DFT results

Within r2SCAN, Heusler Ni2TiGa (Fm-3m) is found to have a heat of formation of -0.56 eV per atom. As measured, Ni2TiGa (Fm-3m) has a formation enthalpy of -170 kJ/mol (298 K, direct reaction calorimetry).
tetragonal Pd<sub>6</sub>Ga<sub>2</sub>Al (P4<sub>2</sub>/mnm) was studied in r2SCAN, where its heat of formation equals -0.66 eV per atom.
Within r2SCAN, orthorhombic LaMgGa (Pnma) is found to have a heat of formation of -0.49 eV per atom.
Within r2SCAN+rVV10, Zn2InGaCl6 (C2/c) is found to have a heat of formation of -1.18 eV per atom.
Within r2SCAN+U, hexagonal NaPuO<sub>2</sub>(CO<sub>3</sub>) (P6<sub>3</sub>/mmc) is found to have a heat of formation of -2.40 eV per atom.
orthorhombic TaNb<sub>2</sub>Sn (Ama2) was studied in r2SCAN, where its heat of formation equals -0.18 eV per atom.
VSn2 (I4/mcm) was studied in r2SCAN, where its heat of formation equals -0.08 eV per atom.
antifluorite potassium hexabromoiridate(IV) was studied in r2SCAN+rVV10, where its heat of formation equals -1.08 eV per atom.
Within r2SCAN+U, monoclinic TlMo<sub>3</sub>O<sub>8</sub> (C2/m) is found to have a heat of formation of -1.88 eV per atom.
Within r2SCAN+U+rVV10, vacancy-ordered double perovskite Cs<sub>2</sub>CrI<sub>6</sub> (Fm-3m) is found to have a heat of formation of -1.04 eV per atom.
monoclinic Sr<sub>3</sub>I<sub>5</sub>Br (P2/m) was studied in r2SCAN+rVV10, where its heat of formation equals -1.98 eV per atom.
Within r2SCAN+rVV10, FrMgI3 (P63/mmc) is found to have a heat of formation of -1.46 eV per atom.
Within r2SCAN, orthorhombic SrPdCu<sub>2</sub>Ga (Imm2) is found to have a heat of formation of -0.32 eV per atom.
anticotunnite lithium sulfide was studied in r2SCAN, where its heat of formation equals -1.45 eV per atom. In the lab, Li2S (Fm-3m) shows a formation enthalpy of -446 kJ/mol (298 K).
monoclinic Li<sub>3</sub>MnCr<sub>2</sub>Se<sub>6</sub> (C2/m) was studied in r2SCAN, where its heat of formation equals -1.06 eV per atom.
tetragonal CaYZnAl (P4mm) was studied in r2SCAN, where its heat of formation equals -0.33 eV per atom.
Within r2SCAN, tetragonal YZr<sub>2</sub>Pd<sub>9</sub> (P4/mmm) is found to have a heat of formation of -0.87 eV per atom.
orthorhombic Y<sub>8</sub>S<sub>11</sub> (Cmcm) was studied in r2SCAN, where its heat of formation equals -2.39 eV per atom.
Sc3PdS (Cmcm) was studied in r2SCAN, where its heat of formation equals -1.21 eV per atom.
Within r2SCAN, La3Ni3Si7 (Amm2) is found to have a heat of formation of -0.77 eV per atom.
hexagonal Ba<sub>5</sub>Mg<sub>19</sub>Si<sub>12</sub> (P-62m) was studied in r2SCAN, where its heat of formation equals -0.33 eV per atom.
Within r2SCAN, orthorhombic ScZrRu (Cmcm) is found to have a heat of formation of -0.46 eV per atom.
Within r2SCAN, triclinic Sr<sub>2</sub>PbSi<sub>3</sub>O<sub>9</sub> (P-1) is found to have a heat of formation of -2.97 eV per atom.
Within r2SCAN, tetragonal Ni<sub>5</sub>Pt<sub>3</sub> (P4/mmm) is found to have a heat of formation of -0.07 eV per atom.
Ga8As7N (F-43m) was studied in r2SCAN, where its heat of formation equals -0.34 eV per atom.
EuRuGa (P4/nmm) was studied in r2SCAN, where its heat of formation equals -0.42 eV per atom.
Within r2SCAN+rVV10, monoclinic SrCaN (C2/m) is found to have a heat of formation of -0.82 eV per atom.
Within r2SCAN, ErPdSi (Pmmn) is found to have a heat of formation of -1.07 eV per atom.
Within r2SCAN, NaCoNiAs2 (I-4m2) is found to have a heat of formation of -0.35 eV per atom.
Within r2SCAN+U, cubic Ac<sub>2</sub>Pu<sub>2</sub>O<sub>7</sub> (Fd-3m) is found to have a heat of formation of -3.66 eV per atom.
Within r2SCAN+rVV10, trigonal SrCd<sub>2</sub>Sb<sub>2</sub> (P-3m1) is found to have a heat of formation of -0.64 eV per atom.
Within r2SCAN, ScRh5Ga4 (P4/mmm) is found to have a heat of formation of -0.80 eV per atom.